First-principles data

We ran HSE06 on LiTlS [P4/nmm] (remark: doubtful) and found that its hole effective mass (harmonic mean over directions) is 0.754 m0.

When TaCr2 [Fd-3m, cubic] is calculated with rev-vdW-DF2, the calculated band gap is 0.00 eV.

When Li2BaS2 [P-3m1] is calculated with PBE0, the calculated smallest direct gap is 4.855 eV.

When NaCaLuH6 [P-6, hexagonal] (-0.5% biaxial strain in the (0001) plane) is calculated with PBEsol, the ε_s is 11.5.

We ran r2SCAN on ScSbGa2O6 [Pcc2, orthorhombic] (remark: doubtful: the cell and its end members may not have kept one structure) and found that its enthalpy of mixing ΔH_mix from the Pcca end members ScGaO3 and SbGaO3 is 23.77 meV/atom.

When La2GaTe [P4/mmm] is calculated with PBEsol, the E_form is -1.00 eV/atom.

We ran revTPSS on Zr2TaNbGe2 [P-4m2, tetragonal] and found that its density of states within about 0.2 eV of the Fermi energy is 0.394 states/eV per atom.

We ran HSE06 on Cd2MnS3 [P63mc, hexagonal] (+2% biaxial strain in the (11-20) plane) (remark: not the ground state; without LO-TO splitting) and found that its top zone-centre optical mode is 317 1/cm.

When AlB2-type vanadium diboride (+4.5% shear strain between [0001] and [1-100]) is calculated with HSE06, the calculated band gap is 0.00 eV. When unstrained VB2 (P6/mmm) is measured, the band gap is 0 eV (a metal, no gap).

When TaNiCu2 [P4mm, tetragonal] is calculated with r2SCAN-L, the density of states within about 0.2 eV of the Fermi energy is 0.551 states/eV per atom and the mean Fermi speed is 4.277 10⁵ m/s.

We ran LDA on HfSi (hafnium monosilicide) [Cmcm, orthorhombic] and found that its mean atomic volume is 16.3 Å^3/atom. Experimentally, HfSi (Pnma) has a volume of 16.97 Å³/atom (diffraction).

When Nb4VGe [Amm2, orthorhombic] is calculated with r2SCAN, the average distance d_avg from Nb to the 8 nearest atoms is 2.800 Å.

When Ca6ZrSe8 [Fm-3m, cubic] is calculated with r2SCAN+D3(BJ)-ATM, the hole effective mass (harmonic mean over directions) is 0.533 m0.

When ZrIrBi [F-43m, cubic] is calculated with r2SCAN+D3(BJ)+SOC, the effective mass of electrons is 0.10 m0.

We ran r2SCAN+rVV10 on Y2AlInI8 [P-1] and found that its average distance d_avg from In to the 6 nearest atoms is 3.360 Å.

We ran rVV10 on Ti2InSi [P4/mmm] and found that its density of states within about 0.2 eV of the Fermi energy is 0.596 states/eV per atom.